DFT results

1. chalcopyrite AgAlS2 in I-42d: hybrid DFT (HSE06) theoretical Eg (direct) 2.847 eV [measured: band gap = 3.19 eV (single crystal, 300 K, thermoreflectance)]